First-principles data

With HSE06, we obtain for beryllium zinc sulfide (BeZn₃S₄) [P4̄3m, no. 215] a calculated smallest direct gap of 4.036 eV.
Calculations on SrAl₂Te₂Se₂ [Pnc2, no. 30] with PBEsol yield a volume of 29.0 Å³/atom.
Calculations on indium gallium selenide (InGaSe₂) [C2/c, no. 15] with evGW@r2SCAN yield a calculated band gap of 1.25 eV.
With r2SCAN+D3(BJ), we obtain for ScBrI₂ [Cm, no. 8] (remark: doubtful) a hole mass (harmonic mean over directions) of 2.003 m_e.
Calculations on W₂CSi [Pmn2₁, no. 31] with r2SCAN yield a volume of 12.9 Å³/atom.
Calculations on Mg2Sn4BiAs3 [Cm] with PBEsol yield a calculated band gap of 0.00 eV.
With r2SCAN, we obtain for Nb₃Mo₅ intermetallic [Fmmm, no. 69] a density of 9.613 g/cm³, a mean distance to the nearest neighbour of 2.762 Å, a lattice constant a of 6.401 Å, a lattice constant b of 9.007 Å, a lattice constant c of 9.091 Å and a mean distance from the Nb site to its 8 nearest neighbours of 2.771 Å.
Calculations on manganese cobalt germanide (Mn₂CoGe) [F4̄3m, no. 216] (ε_[001] = +0.75%, uniaxial) with r2SCAN yield a density of states within about 0.2 eV of the Fermi level of 0.449 states/eV per atom, a mean Fermi velocity of 4.264 10⁵ m/s, a spin polarisation near the Fermi level of -17.27 %, a largest spin moment on one atom of 3.845 μB, an energy relative to the unstrained cell of 0.021 meV/atom and a uniaxial stress, positive in tension of 0.026 GPa.
With r2SCAN, we obtain for β-ZrSi [Cmcm] a density of states within about 0.2 eV of the Fermi level of 0.271 states/eV per atom.
With HSE06, we obtain for InAlP2 [P-4m2] (+0.5% biaxial strain in the (110) plane) a calculated band gap of 2.23 eV. In experiments on Al0.5In0.5P (alloy, F-43m), the smallest direct gap is 2.69 eV (film, 5 K).
With PBEsol, we obtain for Sn₅SSeTe₃ [Cm, no. 8] an energy of formation of -0.35 eV/atom.
With r2SCAN, we obtain for vanadium gallium germanide (V₄GaGe) [P4/mmm, no. 123] a resistivity times mean free path, ρλ (along c) of 32.73 10⁻¹⁶ Ω m².